Simulation summary

DFT (LDA) run on α′-Ag3In (Pm-3m, #221), pressure: 10 GPa finished: calculated energy band gap = 0.00 eV
DFT-PBEsol run on ordered Hf0.6Zr0.4O2 (R-3m, #166), +1.5% biaxial strain parallel to (10-10) finished: directional harmonic mean hole mass ⟨1/mh*⟩⁻¹ = 0.707 m_e, ΔE vs. the undeformed cell = 5.012 meV per atom, average in-plane stress (tensile positive) = 5.196 GPa
DFT-PBE run on CdZnSe2 (Pmc21) finished: cell length a = 4.195 Å, lattice constant b = 7.333 Å, lattice parameter c = 6.910 Å, calculated density = 5.245 g/cm3, average nearest-neighbor distance ⟨dNN⟩ = 2.534 Å, min. NN distance for Cd = 2.667 Å
PET-OMat-S (machine-learned potential) run on ordered AlAs0.5P0.5 (R3m, #160) finished: volume = 22.2 Å³ per atom
DFT-PBE run on niobium monoarsenide (I4_1md, #109), -1.2% biaxial strain parallel to (001) (remark: without LO-TO splitting) finished: top zone-centre optical mode = 268 cm⁻¹ [expt.: unstrained NbAs (body-centred tetragonal, non-centrosymmetric (C4v), I41md): highest zone-centre phonon 275 cm⁻¹ (single crystal, 300 K, Raman spectroscopy)]
optB88-vdW run on SSeSn (P2/m, #10) finished: volume = 25.2 Å³ per atom
PET-OMAD-S (machine-learned potential) run on O5SnW (Pmn2_1, #31), under uniaxial strain of +1.6% in the [001] direction finished: ΔE vs. the undeformed cell = 1.558 meV per atom, uniaxial tensile stress (negative in compression) = 2.203 GPa
DFT-r2SCAN run on BiNaO6Zr2 (R3, #146), +1% biaxial strain parallel to (10-10) finished: ΔE vs. the undeformed cell = 1.699 meV per atom, average in-plane stress (tensile positive) = 1.954 GPa
PBE0@PBE run on matlockite-type ClFSr (P4/nmm, #129), under uniaxial strain of -1.5% in the [100] direction finished: calculated lowest direct band-gap energy E_dir = 8.072 eV
DFT-PBE run on ordered Si0.5Ge0.5 (Imm2, #44), -2% biaxial strain parallel to (001) finished: maximum distance from Si to its first-shell neighbors = 2.429 Å, strain perpendicular to the (001) plane = 0.976 %
Stillinger-Weber (force field) run on Cd2HgS3 (I-4m2, #119), ε_biax = +2% in the (001) plane, all other strains zero finished: frequency of the lowest Γ-point optical mode (negative values denote imaginary frequencies) = 80.62 cm⁻¹
MACE-MPA-0 (machine-learned potential) run on ordered Hg0.25Zn0.75S0.5Se0.5 (Cm, #8), under uniaxial strain of +1.5% in the [100] direction finished: volume = 23.7 Å³ per atom
PET-OMat-S (machine-learned potential) run on zinc monosulfide, 2D slab finished: average in-plane Young's modulus of the sheet = 43.75 N/m
DFT-r2SCAN run on Mg2O4V (Fd-3m, #227), AFM, alternating (001) planes finished: magnetization M = 0.00 μB per atom
DFT-PBE run on fcc elemental iron (remark: not the ground state) finished: bulk modulus B = 213 GPa [expt.: bulk modulus 127 GPa (fcc, zero-pressure value from linear pressure fit, synchrotron X-ray diffraction)]
PBE+D3(BJ) run on NbSe2SnTe2 (P2/m, #10), -3% biaxial strain parallel to (001) finished: cell length a = 5.933 Å, lattice constant b = 3.564 Å, lattice parameter c = 7.179 Å, calculated density = 6.836 g/cm3, average nearest-neighbor distance ⟨dNN⟩ = 2.679 Å, shortest Te–neighbor distance in the first coordination shell = 2.789 Å